Relaxed structures from a DFT study of GaN (P63mc) with Bi on 2.78% of the N sites (1.2×10²¹ cm⁻³); periodic array of neutral dopants, at the undoped r2SCAN lattice

They can include metastable forms, forms that only their symmetry keeps from distorting, and reference structures, such as a clean host or a free molecule. Many lattices were held, and may come from another functional.

A doped cell (1 Bi, 36 Ga and 35 N atoms), relaxed in r2SCAN on the undoped crystal's lattice:
72
Lattice="4.7758 -8.2719 0 -4.7758 -8.2719 0 0 0 -10.3689" pbc="T T T"
Ga 0.001 -9.191 -10.366
Ga 0.001 -3.677 -10.341
Bi 0 -14.705 -8.548
N -1.629 -11.882 -8.423
N 1.629 -11.882 -8.423
N -3.145 -9.256 -8.423
N 3.145 -9.256 -8.422
N 0 -9.191 -8.41
N -1.516 -6.434 -8.423
N 1.517 -6.435 -8.423
N 0 -3.676 -8.402
Ga -1.588 -10.108 -7.777
Ga 1.588 -10.107 -7.777
Ga 0 -7.357 -7.777
Ga -1.597 -4.598 -7.786
Ga 1.597 -4.598 -7.785
Ga 0.001 -1.833 -7.786
Ga 0 -12.514 -7.605
Ga -2.879 -7.529 -7.606
Ga 2.878 -7.529 -7.605
N -1.585 -10.106 -5.825
N 1.585 -10.106 -5.825
N 0.001 -7.36 -5.825
N -1.588 -4.593 -5.832
N 1.589 -4.593 -5.831
N 0 -1.841 -5.831
N 0.001 -12.794 -5.694
N -3.12 -7.389 -5.694
N 3.121 -7.389 -5.693
Ga 0.001 -14.706 -5.242
Ga -1.635 -11.922 -5.152
Ga 1.636 -11.922 -5.152
Ga -3.183 -9.241 -5.152
Ga 0 -9.191 -5.168
Ga 3.184 -9.242 -5.152
Ga -1.547 -6.408 -5.152
Ga 1.548 -6.408 -5.151
Ga 0 -3.676 -5.184
N 0.001 -14.706 -3.251
N -1.634 -11.928 -3.231
N 1.635 -11.927 -3.231
N -3.186 -9.239 -3.231
N 0.001 -9.191 -3.221
N 3.187 -9.239 -3.231
N -1.551 -6.407 -3.232
N 1.553 -6.407 -3.231
N 0.001 -3.677 -3.225
Ga 0.001 -12.805 -2.721
Ga -3.128 -7.385 -2.721
Ga 3.13 -7.385 -2.721
Ga -1.588 -10.109 -2.564
Ga 1.59 -10.109 -2.564
Ga 0.001 -7.356 -2.565
Ga -1.58 -4.589 -2.563
Ga 1.582 -4.589 -2.562
Ga 0.001 -1.851 -2.562
N 0 -12.78 -0.801
N -3.107 -7.397 -0.801
N 3.109 -7.396 -0.801
Ga 0.001 -14.706 -0.587
N -1.589 -10.109 -0.629
N 1.59 -10.109 -0.629
N 0.001 -7.356 -0.629
N -1.594 -4.597 -0.616
N 1.595 -4.597 -0.615
N 0 -1.836 -0.615
Ga -1.573 -11.952 -0.009
Ga 1.575 -11.952 -0.009
Ga -3.177 -9.174 -0.009
Ga 3.179 -9.173 -0.009
Ga -1.603 -6.448 -0.01
Ga 1.605 -6.448 -0.009
